First-principles data

* GeSb2Te4 (R-3m): DFT-PBEsol electronic DOS in a window of about ±0.4 eV centered on the Fermi energy 0.463 states/eV per atom
* magnesium dibromide, 2D form: DFT-PBEsol EA 2.5 eV
* rhombohedral GaAlAsBi (#160): PET-OMAD-S (machine-learned potential) atomic volume 27 Å3/atom
* L12 Pt3In, Cd_In, site fraction 1/8: optB88-vdW electronic DOS in a window of about ±0.4 eV centered on the Fermi energy 0.686 states/eV per atom
* monoclinic Co5Pt (#10): MEAM (force field) lowest ω_opt(Γ) (< 0 if imaginary) 103.2 cm⁻¹
* rhombohedral InGa5N6 (#146), S_N (site 2 of 4), site fraction 1/12: SevenNet-l3i5+D3(BJ) (machine-learned potential) substitutional energy 0.3 eV
* tetrataenite (NiFe), (110)-oriented surface, d_slab = 10.5 Å: DFT-PBEsol electronic DOS in a window of about ±0.2 eV centered on the Fermi energy 0.886 states/eV per atom, spin polarization near the Fermi level -53.58 %, largest atomic spin magnetic moment 2.894 Bohr magnetons
* monoclinic ZrO2 (P21/c): DFT-PBEsol atomic volume 12 Å3/atom [experiment: volume 11.74 Å³/atom (diffraction)]
* rhombohedral GeSiC2 (#160), C_i⁰, supercell size: 28 atoms: DFT-PBE total spin magnetic moment of the cell 2 Bohr magnetons, largest atomic spin magnetic moment 0.240 Bohr magnetons
* tetragonal Mo3B2 (#127), P_B, site fraction 1/12: DFT-r2SCAN substitutional energy 0.9 eV
* chromium(III) phosphide, slab model of the (100) surface, roughly 8 angstroms thick: DFT-r2SCAN electronic DOS in a window of about ±0.2 eV centered on the Fermi energy 0.928 states/eV per atom
* (110) tetragonal Na2BrCl surface (#123), d_slab = 8.7 Å: PBE0@PBE calculated E_gap 6.6 eV
* Ga5AlSbAs5 (P2): DFT (LDA) (remark: doubtful: the gap is so narrow that the bands may be inverted) hole effective mass (harmonic mean over directions) 0.064 mₑ
* (11-20) trigonal Mg2ZnS3 surface (#164), d_slab = 7.3 Å: PBE+D3 (remark: doubtful: it includes the strain energy of another functional's geometry) specific surface energy 1.0 J m⁻²
* cubic Ti4Co3IrSb4 (#215): PET-OMat-S (machine-learned potential) formation enthalpy -0.7 eV/atom
* (11-20) hexagonal Ag2GaSn surface (#187), d_slab = 4.8 Å: DFT-PBEsol (remark: doubtful: it includes the strain energy of another functional's geometry) specific surface energy 0.8 J m⁻²
* AlBN2 (R3m), (11-20) surface, 5.7 Å film: DFT-PBE EA 2.7 eV
* Fe2TeS3 (Pm): DFT-PBEsol (remark: doubtful: the gap is so narrow that the bands may be inverted) hole effective mass (harmonic mean over directions) 0.668 mₑ
* (010) orthorhombic WMo2 surface (#65), d_slab = 19.8 Å: PET-OMAD-S (machine-learned potential) specific surface energy 3.2 J m⁻²
* KF (Fm-3m), (001) surface, 21.2 Å film: DFT-HSE06 ionization potential 7.6 eV [experiment: KF (Fm-3m): ionisation energy 10.44 eV (photoelectric threshold)]
* monoclinic Pb2Si3C5 (#5): DFT-PBE calculated largest energy gap near the Fermi level 1.667 eV, calculated energy separation between the highest filled and lowest empty states 1.667 eV
* (111) fluorite-type titanium(II) hydride surface, d_slab = 10.2 Å: DFT-PBEsol electronic DOS in a window of about ±0.2 eV centered on the Fermi energy 0.752 states/eV per atom
* (11-20) trigonal Pt2NiCuAl5 surface (#156), d_slab = 4.0 Å: DFT-PBEsol average nearest-neighbor distance 2.445 angstrom, slab thickness between the outermost nuclei 2.300 angstrom, smallest interatomic separation 2.418 angstrom
* (10-10) hexagonal hafnium(III) nitride surface (#194), d_slab = 8.2 Å: DFT-PBE average nearest-neighbor distance 2.220 angstrom, slab thickness between the outermost nuclei 6.842 angstrom, smallest interatomic separation 2.184 angstrom